Calculated properties

[r2SCAN] Ca8Si19O40F12 (space group P1): formation energy = -3.3 eV per atom
[r2SCAN] Sn3SeS2 (space group Pnma): ion-clamped dielectric constant = 11.85, lowest zone-center optical phonon frequency = 35 1/cm, maximum phonon frequency ω_max at Γ (with NAC) = 279 1/cm
[r²SCAN+rVV10] Si3H2Se (space group C2/m): theoretical minimum direct band gap = 1.27 eV
[r²SCAN+rVV10] RaAgO2 (space group P4/mmm): volume = 18 Å³/atom
[PBEsol] LiZnAl6 (space group Fm-3m): theoretical electronic band gap = 0.0 eV
[r2SCAN] CaAg5P (space group P4/nmm): ρ_calc = 7.76 g/cm³, energy relative to competing phases = 41 meV atom⁻¹, E_coh = 3.17 eV per atom, DOS at E_F = 0.23 per eV per atom
[r²SCAN+rVV10] CuTe (space group P-3m1): ρ_calc = 6.77 g/cm³, E_coh = 3.38 eV per atom, DOS at E_F = 0.524 per eV per atom [lab value: CuTe (Pmmn): cohesive energy 578 kJ/mol (heats of formation); CuTe (orthorhombic, Pmmn): density 7.09 g/cm³ (298 K)]
[HSE06] CuZn2InSe4 (space group I-4): theoretical minimum direct band gap = 1.40 eV
[r2SCAN] Hf2NiH2 (space group I4/mmm): volume = 12 Å³/atom
[r2SCAN] NaAlH4 (space group P-6): volume = 14 Å³/atom [lab value: NaAlH4 (I41/a): volume 11.92 Å³/atom (diffraction)]
[r²SCAN, averaged at 300 K] Sr2PdO3 (space group Immm): direction-averaged hole mass = 1.76 m0
[phonons alone in r²SCAN, at 300 K] IrCuBe2 (space group P4/mmm): electron MFP at 300 K from r²SCAN = 18.3 nm
[r²SCAN, for the best-conducting or the mean polarisation] Nb3Au2 (space group I4/mmm): first plasmon energy E_p (best-conducting or mean polarisation) = 11.97 eV
[HSE06] MgBe2As2 (space group P-3m1): theoretical minimum direct band gap = 3.19 eV, ρ_calc = 4.04 g/cm³
[r²SCAN+rVV10] Sr2CuSbBr2 (space group R3m): volume = 31 Å³/atom
[r²SCAN+rVV10] rock-salt ScS (space group Fm-3m): volume = 18 Å³/atom [lab value: volume 17.23 Å³/atom (diffraction)]
[a switching path (energies and Berry phases in r²SCAN+rVV10)] Nb4O9I2 (space group Imm2): ideal switching field = 3.5 MV/cm
[r²SCAN+rVV10] Sc(N3)Cl2 (space group P-1): magnetization M = 0.0 μB/atom
[r2SCAN] LiV3Au2H4 (space group P4/mmm), no spin: volume = 10 Å³/atom
[PBEsol] BaPtBi (space group P213): volume = 31 Å³/atom
[HSE06] SnClF (space group Pnma): theoretical electronic band gap = 4.2 eV
[r2SCAN] ZnAs2N4 (space group Fd-3m): ρ_calc = 6.34 g/cm³, energy relative to competing phases = 404 meV atom⁻¹, E_coh = 3.47 eV per atom
[r2SCAN] CsCdScSe3 (space group Cmcm): volume = 30 Å³/atom
[PBEsol with the coupling to phonons] D022 HfAl3 (space group I4/mmm): linear specific heat coefficient = 3.52 mJ/(mol K²)